Calculated properties

## (010)-oriented m-ZrO2 surface, 10.5 Å slab
rigid-ion Morse (force field) results
surface energy: 3.87 J/m2
experiment: ZrO2 (monoclinic, P21/c): mean surface energy 3.4 J/m² (surface enthalpy, anhydrous surface, averaged over facets, calorimetry on nanoparticles)

## Co in Fm-3m, Ru substituting for Co, 6.25% Ru
LAK results
density of states within about 0.4 eV of the Fermi level: 0.590 states/eV per atom
spin polarisation near the Fermi level: -59.64 %
net spin moment of the cell: 30.12 μB
largest spin moment on one atom: 1.991 μB

## HfSSe in P3m1, sheet, 1 layer
MS2 results
calculated band gap: 0.93 eV

## Ag5Pb2O6 in P-31m
rev-vdW-DF2 results
density of states within about 0.4 eV of the Fermi level: 0.109 states/eV per atom

## (001)-oriented ZrSi2 surface in Fddd, 6.7 Å slab
RPBE results
work function: 3.37 eV
experiment: ZrSi2 (Cmcm): work function 3.95 eV

## (010)-oriented Ti3SeS2 surface in Cm, 4.9 Å slab
PBEsol results
work function: 4.00 eV

## Ba3TaTi2O9 in P-3m1, neutral O vacancy defect (v_{O}) (next to 1 Ta and 1 Ti), pure-element reservoirs, 30-atom supercell
r2SCAN results
formation energy: 6.71 eV

## AlN in F-43m
RPBE results
volume: 10.8 Å³/atom
experiment: AlN (P63mc): volume 10.43 Å³/atom (diffraction)

## hexagonal TaSi2
PBE results
lattice constant a: 4.808 Å
lattice constant c: 6.595 Å
density: 8.948 g/cm³
mean distance to the nearest neighbour: 2.583 Å
shortest distance between two atoms: 2.566 Å
experiment: a = 4.773, c = 6.552 Å (CrSi2 type), density 9.1 g/cm³ (C40)

## In4Ga4AsP7 in Pm
r2SCAN results
hole mass (harmonic mean over directions): 0.188 m_e
energy of mixing from InGaAs2 and InGaP2 in the Amm2 structure: 0.761 meV/atom

## CoAuAgGa in P4mm
PBEsol results
mean Fermi velocity: 4.778 10⁵ m/s
shear modulus (Hill average): 41.70 GPa
Young's modulus (Hill average): 114.3 GPa
elastic constant C11: 193.6 GPa
elastic constant C12: 115.3 GPa
elastic constant C13: 135.1 GPa

## GaP
PET-MAD-S 1.6+D3(BJ) (machine-learned potential) results
volume: 19.9 Å³/atom
experiment: volume 20.24 Å³/atom (diffraction)

## PbSn3O4 in Amm2
PBE+D3(BJ) results
lattice constant a: 3.924 Å
lattice constant b: 7.597 Å
lattice constant c: 9.646 Å
density: 7.245 g/cm³
mean distance to the nearest neighbour: 2.218 Å
mean spacing of the layers: 4.823 Å

## (10-10)-oriented GaN surface, 5.5 Å slab
LDA results
calculated smallest direct gap: 2.142 eV
experiment: bulk GaN (hexagonal, P63mc): band gap 3.4 eV

## BaSrCd2 in Fm-3m
LAK results
density of states within about 0.4 eV of the Fermi level: 0.813 states/eV per atom
energy of mixing from SrCd and BaCd in the Pm-3m structure: 5.950 meV/atom

## PdNi3Si4 in Pm, neutral Si vacancy (site 2 of 4), 32-atom cell, from the pure elements
PBEsol results
formation energy: 1.84 eV

## TaNbCTe in Imm2
PBE results
formation energy: 0.00 eV/atom

## GaAl in Pm, Zn substituting for Al (next to 8 Al and 4 Ga), 1 in 16
PBEsol results
remark: doubtful
density of states within about 0.4 eV of the Fermi level: 0.339 states/eV per atom

## β-Mn2V2O7 in C2/m, neutral vanadium vacancy defect (Va_{V}), 33 atoms/cell
PBE results
remark: not the ground state
net spin moment of the cell: 25 μB
largest spin moment on one atom: 3.988 μB

## ordered PdGe0.5Si0.5 in Pmn2_1
PET-OMAD-S (machine-learned potential) results
remark: without LO-TO splitting
highest zone-center phonon: 360 cm-1

## Cu2WP2Cl2 in Fmm2, two-dimensional crystal, number of layers: 2
r2SCAN+D3(BJ) results
remark: doubtful
work function: 3.70 eV

## B2 CoAl in Pm-3m, (110) surface, 10.1 Å film
PBE results
work function: 4.85 eV

## SnBiSbTe4 in R3m, sheet, 2 layers
PBE0 results
calculated smallest direct gap: 1.253 eV

## K2AgBiSb2 in P-4m2, Pb on the Bi site (Pb_{Bi}), 1-in-4 replacement
PBE results
remark: doubtful
density of states within about 0.4 eV of the Fermi level: 0.269 states/eV per atom